rhombohedral GdBN2 (R-3c, No. 167) | r2SCAN meta-GGA (remark: the magnetic order is undecided) | largest site-resolved magnetic moment: 6.90 μ_B | magnetization: 0.00 T | E(lowest non-FM order) − E(FM): -4 meV per magnetic atom
rhombohedral Ra3Cr2S6 (radium chromium sulfide) (R-3c, No. 167) | r2SCAN meta-GGA | largest site-resolved magnetic moment: 2.80 μ_B | magnetization: 0.00 T | E(lowest non-FM order) − E(FM): -21 meV per magnetic atom
rhombohedral TlFeF6 (thallium iron fluoride) (R-3, No. 148) | r2SCAN meta-GGA | largest site-resolved magnetic moment: 4.02 μ_B | magnetization: 0.00 T | E(lowest non-FM order) − E(FM): -13 meV per magnetic atom
hexagonal intermetallic Ti5CuGa3 (P63/mcm, No. 193) | r2SCAN meta-GGA (remark: the magnetic order is undecided) | largest site-resolved magnetic moment: 0.52 μ_B | magnetization: 0.00 T | magnitude of the spin polarisation P at the Fermi energy: 0.00 % | E(lowest non-FM order) − E(FM): -2 meV per magnetic atom
orthorhombic intermetallic Ti5Nb3 (Pmm2, No. 25) | r2SCAN meta-GGA | largest site-resolved magnetic moment: 0.92 μ_B | magnetization: 0.00 T | magnitude of the spin polarisation P at the Fermi energy: 0.00 % | E(lowest non-FM order) − E(FM): -48 meV per magnetic atom
LiGdMo2O8 (I-4) | r2SCAN+U (remark: the magnetic order is undecided) | largest site-resolved magnetic moment: 6.89 μ_B | magnetization: 0.55 T | E(lowest non-FM order) − E(FM): 0.0 meV per magnetic atom
Na3Mn2Cl8 (P-1) | r2SCAN+U+rVV10 (remark: the magnetic order is undecided) | largest site-resolved magnetic moment: 4.38 μ_B | magnetization: 0.35 T | magnitude of the spin polarisation P at the Fermi energy: 100 % | E(lowest non-FM order) − E(FM): 2 meV per magnetic atom
CaLaFeWO6 (P1) | r2SCAN+U | largest site-resolved magnetic moment: 3.42 μ_B | magnetization: 0.00 T | E(lowest non-FM order) − E(FM): -30 meV per magnetic atom
tetragonal MnFe4SiB2 (I4/mcm, No. 140) | r2SCAN meta-GGA | largest site-resolved magnetic moment: 2.58 μ_B | magnetization: 1.63 T | magnitude of the spin polarisation P at the Fermi energy: 18 % | E(lowest non-FM order) − E(FM): 53 meV per magnetic atom [measured: MnFe4SiB2 (alloy, tetragonal Cr5B3 type, I4/mcm): saturation moment per atom = 1.065 μB (5 K, SQUID magnetometry)]
tetragonal ScHf2Sb (scandium hafnium antimonide) (P42/mmc, No. 131) | r2SCAN meta-GGA (remark: the magnetic order is undecided) | largest site-resolved magnetic moment: 0.14 μ_B | magnetization: 0.02 T | magnitude of the spin polarisation P at the Fermi energy: 20 % | E(lowest non-FM order) − E(FM): 2 meV per magnetic atom
tetragonal intermetallic MnIr8 (I4/mmm, No. 139) | r2SCAN meta-GGA | largest site-resolved magnetic moment: 3.34 μ_B | magnetization: 0.11 T | magnitude of the spin polarisation P at the Fermi energy: 4 % | E(lowest non-FM order) − E(FM): 189 meV per magnetic atom
rhombohedral Sc6IrO12 (scandium iridium oxide) (R-3, No. 148) | r2SCAN meta-GGA | largest site-resolved magnetic moment: 1.18 μ_B | magnetization: 0.00 T | E(lowest non-FM order) − E(FM): -4 meV per magnetic atom
orthorhombic VNiAs (vanadium nickel arsenide) (Pnma, No. 62) | r2SCAN+rVV10 | largest site-resolved magnetic moment: 1.76 μ_B | magnetization: 0.00 T | magnitude of the spin polarisation P at the Fermi energy: 0.00 % | E(lowest non-FM order) − E(FM): -69 meV per magnetic atom
SrZnCo(PO4)2 (P-1) | r2SCAN+U | largest site-resolved magnetic moment: 2.60 μ_B | magnetization: 0.00 T | E(lowest non-FM order) − E(FM): -1 meV per magnetic atom
tetragonal CuCoBr4 (copper cobalt bromide) (I-4, No. 82) | r2SCAN meta-GGA | largest site-resolved magnetic moment: 2.57 μ_B | magnetization: 0.26 T | E(lowest non-FM order) − E(FM): 5 meV per magnetic atom
cubic Ti6GaSb (titanium gallium antimonide) (Pm-3, No. 200) | r2SCAN meta-GGA | largest site-resolved magnetic moment: 0.67 μ_B | magnetization: 0.00 T | magnitude of the spin polarisation P at the Fermi energy: 0.00 % | E(lowest non-FM order) − E(FM): -7 meV per magnetic atom
K2FeO4 (Pnma) | r2SCAN+U (remark: the magnetic order is undecided) | largest site-resolved magnetic moment: 1.42 μ_B | magnetization: 0.00 T | E(lowest non-FM order) − E(FM): -1 meV per magnetic atom
ZrVO4 (C2/m) | r2SCAN+U (remark: the magnetic order is undecided) | largest site-resolved magnetic moment: 0.74 μ_B | magnetization: 0.00 T | E(lowest non-FM order) − E(FM): 0.0 meV per magnetic atom
rhombohedral Mn3PdS6 (manganese palladium sulfide) (R-3, No. 148) | r2SCAN meta-GGA | largest site-resolved magnetic moment: 3.56 μ_B | magnetization: 0.00 T | magnitude of the spin polarisation P at the Fermi energy: 0.00 % | E(lowest non-FM order) − E(FM): -5 meV per magnetic atom
orthorhombic HoFeC2 (holmium iron carbide) (Amm2, No. 38) | r2SCAN meta-GGA (remark: 4f moments left out) | largest site-resolved magnetic moment: 1.65 μ_B | magnetization: 0.00 T | magnitude of the spin polarisation P at the Fermi energy: 0.00 % | E(lowest non-FM order) − E(FM): -12 meV per magnetic atom
monoclinic Na2MnSnS4 (sodium manganese tin sulfide) (P2/m, No. 10) | r2SCAN+rVV10 | largest site-resolved magnetic moment: 4.36 μ_B | magnetization: 0.00 T | E(lowest non-FM order) − E(FM): -6 meV per magnetic atom
triclinic Mg3Fe3(PO4)4 (P1, No. 1) | r2SCAN meta-GGA | largest site-resolved magnetic moment: 3.31 μ_B | magnetization: 0.00 T | E(lowest non-FM order) − E(FM): -3 meV per magnetic atom
alpha-scandium | r2SCAN meta-GGA | largest site-resolved magnetic moment: 0.45 μ_B | magnetization: 0.32 T | magnitude of the spin polarisation P at the Fermi energy: 16 % | E(lowest non-FM order) − E(FM): 14 meV per magnetic atom
monoclinic NaCu4O(PO4)2Cl (P21/c, No. 14) | r2SCAN+U | largest site-resolved magnetic moment: 0.73 μ_B | magnetization: 0.00 T | E(lowest non-FM order) − E(FM): -6 meV per magnetic atom
cubic manganese gallium nitride (Pm-3m, No. 221) | r2SCAN meta-GGA | largest site-resolved magnetic moment: 3.14 μ_B | magnetization: 0.64 T | magnitude of the spin polarisation P at the Fermi energy: 14 % | E(lowest non-FM order) − E(FM): -108 meV per magnetic atom [measured: ordered moment = 2.34 μB (cubic, for Mn, 4.2 K)]
Y3Cu2 (P4/mbm) | r2SCAN+rVV10 (remark: the magnetic order is undecided) | largest site-resolved magnetic moment: 0.09 μ_B | magnetization: 0.06 T | magnitude of the spin polarisation P at the Fermi energy: 2 % | E(lowest non-FM order) − E(FM): 1 meV per magnetic atom
orthorhombic HfTi2Sb (hafnium titanium antimonide) (Cmcm, No. 63) | r2SCAN meta-GGA | largest site-resolved magnetic moment: 0.71 μ_B | magnetization: 0.00 T | magnitude of the spin polarisation P at the Fermi energy: 0.00 % | E(lowest non-FM order) − E(FM): -29 meV per magnetic atom
orthorhombic RbGdZnO3 (rubidium gadolinium zinc oxide) (Cmcm, No. 63) | r2SCAN meta-GGA | largest site-resolved magnetic moment: 6.85 μ_B | magnetization: 0.00 T | E(lowest non-FM order) − E(FM): -3 meV per magnetic atom
orthorhombic intermetallic Sc6Fe2Al (Immm, No. 71) | r2SCAN meta-GGA | largest site-resolved magnetic moment: 2.25 μ_B | magnetization: 0.14 T | magnitude of the spin polarisation P at the Fermi energy: 9 % | E(lowest non-FM order) − E(FM): 10 meV per magnetic atom
orthorhombic MnAlSiO5 (Pnnm, No. 58) | r2SCAN+U | largest site-resolved magnetic moment: 3.26 μ_B | magnetization: 0.00 T | E(lowest non-FM order) − E(FM): -53 meV per magnetic atom
tetragonal CeTiGe (cerium titanium germanide) (I4/mmm, No. 139) | r2SCAN meta-GGA | largest site-resolved magnetic moment: 1.16 μ_B | magnetization: 0.51 T | magnitude of the spin polarisation P at the Fermi energy: 66 % | E(lowest non-FM order) − E(FM): 44 meV per magnetic atom
Fe6CoAl (R-3m) | r2SCAN meta-GGA | largest site-resolved magnetic moment: 2.83 μ_B | magnetization: 2.11 T | magnitude of the spin polarisation P at the Fermi energy: 34 % | E(lowest non-FM order) − E(FM): 163 meV per magnetic atom